Sc2BSi2 (No. 139) | DFT (PBE) (remark: doubtful: it includes the strain energy of another functional's geometry) | ΔEf -0.08 eV/atom
BeHgZnTe3 (No. 156) | PET-OMAD-S (machine-learned potential) | ΔEf -0.24 eV/atom
Cu3AgBr4 (No. 221) | BLYP (remark: doubtful: it includes the strain energy of another functional's geometry) | ΔEf -0.15 eV/atom
B2 ScPt | revPBE | ΔEf -1.20 eV/atom; vs measured: formation enthalpy -209.6 kJ/mol